Cs3Ga3Te2S4 [C2/c] | r²SCAN | volume 35 Å³ per atom
CuHf₃V₈O₂₄ [P-1] | PBE0 | volume 13 Å³ per atom
VNiP [Pnma] | r²SCAN | volume 12 Å³ per atom
Nb₃Ni₈Pd [I4/mmm] | r²SCAN | volume 12 Å³ per atom
SnSiS₃ [P1] | r²SCAN+rVV10 | volume 25 Å³ per atom
Hf₅BN₃ [P3m1] | GGA-PBEsol | volume 13 Å³ per atom
ThGe [P63/mmc] | r²SCAN | volume 28 Å³ per atom; vs expt.: ThGe (Fm-3m): volume = 27.72 Å³/atom (diffraction)
Cs₂LiSbCl₆ [Fm-3m] | r²SCAN+rVV10 | volume 28 Å³ per atom
BaIrO₅ [P-1] | r²SCAN+rVV10 | volume 14 Å³ per atom
PaCo [Cmcm] | r²SCAN | volume 18 Å³ per atom
rubidium hexafluoroarsenate(V) [R-3m] | r²SCAN | volume 16 Å³ per atom
Th6Zr21C26 [Fm-3m] | GGA-PBEsol | volume 14 Å³ per atom
Ni3P-type Ta₃Ge | r²SCAN | volume 17 Å³ per atom
MnHfTi₄O₁₂ [Cmmm] | r²SCAN+U | volume 11 Å³ per atom
W₅B₂C₃ [P-6m2] | r²SCAN | volume 11 Å³ per atom
Cd₇P₂O₄S₆F₄ [P-4] | r²SCAN+rVV10 | volume 20 Å³ per atom
Ca₃PtO₆ [R-3] | r²SCAN | volume 14 Å³ per atom
RbK6Li5Ba5Zn6GeF36 [Cm] | r²SCAN | volume 14 Å³ per atom
Zn₂₃Cr₇TiSnN₃₂ [Cm] | HSE | volume 12 Å³ per atom
V4Si5As3 [P4mm] | r²SCAN | volume 14 Å³ per atom
monoclinic lanthanum orthotantalate | r²SCAN | volume 14 Å³ per atom; vs expt.: volume = 13.58 Å³/atom (diffraction)
stannic sulfide [R-3m] | HSE06+D3 | volume 22 Å³ per atom
Zn₂CrO₄ [P4₁22] | r²SCAN | volume 10 Å³ per atom
NaOH·H₂O [P2₁/c] | r²SCAN+rVV10 | volume 9 Å³ per atom
V₅O₁₂ [P2₁/c] | r²SCAN+U | volume 15 Å³ per atom
Cs2Hf2Te5 [C2/m] | r²SCAN+rVV10 | volume 37 Å³ per atom
Ti(SO4)(SeO3) [P-3] | r²SCAN+rVV10 | volume 13 Å³ per atom
Cs₂MgAuAs [Cmcm] | r²SCAN | volume 34 Å³ per atom
YbBe11Se12 [P31m] | HSE | volume 19 Å³ per atom
AuHf₃₀SbC₁₅TeBr₂₈ [Cm] | r²SCAN | volume 24 Å³ per atom
alpha-dicobalt diphosphate [P2₁/c] | r²SCAN+U | volume 11 Å³ per atom; vs expt.: Co2P2O7 (C2/m): volume = 11.36 Å³/atom (298 K, diffraction)
ordered CdTe₀.₂₅Se₀.₇₅ [I-42m] | r²SCAN | volume 30 Å³ per atom